Calculated properties

Task: estimate the HSE06 hybrid DFT result for Mg4GeSe3S2 (Cm).
Answer: theoretical bandgap energy 1.5 eV

Q: What does HSE06 hybrid DFT give for YRhCuZn (F-43m)?
A: The theoretical bandgap energy is 0.0 eV.

Q: What does DFT (PBEsol) give for YAuAg (Cmcm)?
A: The theoretical bandgap energy is 0.0 eV.

Task: estimate the r2SCAN meta-GGA result for LiTiRhPb (F-43m) (uniaxial ε_[001] = +1%, ε⊥ = 0).
Answer: theoretical bandgap energy 1.1 eV

Q: What does HSE06 hybrid DFT give for In3PBi2 (P3m1)?
A: The theoretical bandgap energy is 0.0 eV.

Task: estimate the HSE06 hybrid DFT result for GaMg2Ge (R3m).
Answer: theoretical bandgap energy 0.0 eV

Q: What does HSE06 hybrid DFT give for c-In2O3 (+1.2% biaxial strain parallel to (001))?
A: The theoretical bandgap energy is 2.5 eV.
Experimentally, unstrained In2O3 (cubic bixbyite, Ia-3) has a band gap of 2.9 eV.

Q: What does HSEsol give for Zr2Zn2GaSn (P-6m2)?
A: The theoretical bandgap energy is 0.0 eV.

Q: What does AM05 give for BaIrF6 (R-3m)?
A: The theoretical bandgap energy is 0.0 eV.

Task: estimate the TM result for Cd3Zn4Se7 (R3m).
Answer: theoretical bandgap energy 0.9 eV

Task: estimate the HSE06 hybrid DFT result for L12 TaIr3 (pressurized to 6 GPa).
Answer: theoretical bandgap energy 0.0 eV

Q: What does OFR2 give for AgCr4NiS8 (F-43m) (remark: doubtful)?
A: The theoretical bandgap energy is 0.0 eV.

Task: estimate the RS-DDH result for ScAl3N4 (Pm).
Answer: theoretical bandgap energy 5.3 eV

Q: What does HSE06 hybrid DFT give for WMoSi3C5 (R3m)?
A: The theoretical bandgap energy is 0.0 eV.

Q: What does rVV10 give for HfWMo2S8 (C2)?
A: The theoretical bandgap energy is 0.0 eV.

Task: estimate the DFT-LDA result for Cs3KRb2Au3Br3 (Cm) (with the lattice vectors of Cs3KRb2Au3Cl3).
Answer: theoretical bandgap energy 2.7 eV

Task: estimate the HSEsol result for La2Ru4ZnGe3 (P-4m2).
Answer: theoretical bandgap energy 0.0 eV

Task: estimate the DFT (PBEsol) result for Mg3Y4Al (P4/mmm).
Answer: theoretical bandgap energy 0.0 eV

Q: What does HSE06 hybrid DFT give for NaGaH4 (Cmcm)?
A: The theoretical bandgap energy is 5.9 eV.

Task: estimate the PBE0 result for BaZrSi2O7 (C2) (on the lattice of SrZrSi2O7).
Answer: theoretical bandgap energy 7.0 eV

Q: What does r2SCAN meta-GGA give for KAgBiCl6 (C2)?
A: The theoretical bandgap energy is 0.0 eV.

Q: What does HSE06 hybrid DFT give for Ti4CN2 (I4/mmm)?
A: The theoretical bandgap energy is 0.0 eV.

Task: estimate the rVV10 result for HfVSe2Te2 (P-3m1).
Answer: theoretical bandgap energy 0.0 eV

Task: estimate the HSE06 hybrid DFT result for Ga5Al3P5As3 (P3m1) (with the lattice vectors of In5Al3P5As3).
Answer: theoretical bandgap energy 1.2 eV

Q: What does GW (G₀W₀@HSE06) give for Li2H6PtO6 (P-3)?
A: The theoretical bandgap energy is 6.1 eV.

Task: estimate the WC result for ScCoNiB2 (I-4m2) (with the lattice vectors of YCoNiB2).
Answer: theoretical bandgap energy 0.0 eV

Task: estimate the HSEsol result for InGaAlSbP4 (Pm).
Answer: theoretical bandgap energy 0.0 eV

Q: What does DFT (PBEsol) give for delta-Pd2Al3 (P-3m1) (at 1.5 GPa)?
A: The theoretical bandgap energy is 0.0 eV.

Q: What does HSE06 hybrid DFT give for FeCoS2 (P-4m2) (with the lattice vectors of MnCoS2)?
A: The theoretical bandgap energy is 0.0 eV.

Task: estimate the HSE06 hybrid DFT result for Rh4Sn3Pb5 (P-43m) (uniaxial [110] strain of +2.4%).
Answer: theoretical bandgap energy 0.0 eV

Task: estimate the r2SCAN meta-GGA result for SrPt2Hg3 (P6/mmm) (shear strain of +1.12% between the [0001] and [11-20] directions).
Answer: theoretical bandgap energy 0.0 eV

Q: What does r2SCAN meta-GGA give for Ti2Rh (I4/mmm) (uniaxial [001] strain of -1%)?
A: The theoretical bandgap energy is 0.0 eV.
Experiment gives unstrained Ti2Rh (phase not stated) a band gap of 0 eV (a metal, no gap).